1. HfPtSi (space group F-43m, cubic), +1% biaxial strain parallel to (110): PET-MAD-S 1.6 (machine-learned potential) mean atomic volume 18.8 Å^3/atom [experiment: unstrained HfPtSi (Pnma): volume 15.91 Å³/atom (diffraction)]
2. Li$_{12}$O$_{11}$SSc$_4$ (space group Amm2, orthorhombic): PBEsol lowest zone-center optical phonon frequency (negative if imaginary) -193.6 cm^-1
3. In$_2$PdSi$_2$ (space group P-3m1, trigonal): LDA ρ 6.585 g/cm³, mean distance to the closest neighbouring atom 2.546 Å, a 3.689 Å, c 8.390 Å, average distance from the In site to its 7 nearest neighbors 2.861 Å
4. Hf2MoN3 (space group I4/mmm): MACE-MPA-0 (machine-learned potential) lowest zone-center optical phonon frequency (negative if imaginary) 40.80 cm^-1
5. C$_2$MoSi (space group P6$_3$mc, hexagonal), +2% (10-10) biaxial strain, out-of-plane dimension fixed: AM05 density of electronic states g(E) within roughly 0.2 eV on either side of the Fermi level 0.356 states/eV per atom
6. ZrO2 (space group P42/nmc): PBE m$_e$* 0.81 m_e
7. N$_6$Nb$_5$Zr (space group R32, rhombohedral), +4.5% (10-10) biaxial strain, out-of-plane dimension fixed: r2SCAN mean distance to the closest neighbouring atom 2.255 Å, minimum distance from Nb to its nearest neighbors 2.234 Å, longest Nb bond length in the first coordination shell 2.341 Å
8. Al$_3$Cu (space group R-3m, rhombohedral): PBEsol a 2.807 Å, c 26.04 Å, ρ 4.050 g/cm³, mean distance to the closest neighbouring atom 2.632 Å
9. silver antimonate (space group R-3c, rhombohedral): HSE03 calculated minimum vertical band gap 0.739 eV [experiment: AgSbO3 (Fd-3m): optical gap 2.3 eV (at room temperature, by spectroscopic ellipsometry, on a polished pressed pellet)]
10. BCoMn (space group Fmmm, orthorhombic): LDA density of electronic states g(E) within roughly 0.2 eV on either side of the Fermi level 0.967 states/eV per atom, spin polarization around the Fermi energy 15.33 %, maximum local spin moment 1.065 μ_B
11. Au$_2$Si$_2$Y (space group I4/mmm, tetragonal): PBE out-of-plane (c-axis) ρλ product 14.89 10⁻¹⁶ Ω m²
12. CFeV (space group P3m1, trigonal), [0001] axis strained uniaxially by -0.8%: PBEsol a 2.862 Å, c 4.133 Å, ρ 6.730 g/cm³, mean distance to the closest neighbouring atom 1.926 Å, minimum distance from C to its nearest neighbors 1.892 Å, longest C bond length in the first coordination shell 1.994 Å
13. AlB$_5$N$_6$ (space group R3, rhombohedral): PET-MAD-S 1.6 (machine-learned potential) mean atomic volume 6.6 Å^3/atom
14. clinoenstatite (magnesium metasilicate): PBE+D3(BJ) m$_e$* 0.43 m_e
15. InAlN2 (space group P3m1): PBE (remark: without LO-TO splitting) maximum zone-center phonon frequency (no LO-TO splitting) 691 cm^-1
16. ordered Si$_{0.5}$Ge$_{0.5}$C$_7$ (space group Imm2, orthorhombic): PBE mean atomic volume 7.1 Å^3/atom
17. GeNiPt$_7$Si$_7$ (space group Pm, monoclinic): PET-OMat-S (machine-learned potential) (remark: without LO-TO splitting) maximum zone-center phonon frequency (no LO-TO splitting) 415 cm^-1
18. MgGeN2 (space group P3m1): PBEsol (remark: doubtful: the gap is so narrow that the bands may be inverted) hole effective mass m$_h$* harmonically averaged over directions 0.364 m_e
19. Cd$_4$Mg$_3$Te$_8$Zn (space group I-4m2, tetragonal), at a pressure of 0.5 GPa: mBJ m$_e$* 0.19 m_e
20. TiW$_4$ (space group R-3m, rhombohedral): SCAN density of electronic states g(E) within roughly 0.2 eV on either side of the Fermi level 0.440 states/eV per atom
21. W2S3Se (space group P-3m1), P-3m1 order with 5% unlike pairs: r2SCAN+D3(BJ) mean atomic volume 18.6 Å^3/atom
22. CdHgZn2Se4 (space group P3m1), +1% biaxial strain in the (0001) plane: PBE0 calculated minimum vertical band gap 1.547 eV
23. zincblende Si$_{0.5}$Ge$_{0.5}$, applied [110]–[001] shear of +2.25%: AM05 E$_{strained}$ − E$_{unstrained}$ 2.463 meV/atom, τ 1.584 GPa
24. anti-Ruddlesden–Popper As$_2$Ca$_4$O: PET-OMat-S (machine-learned potential) incompressibility 57 GPa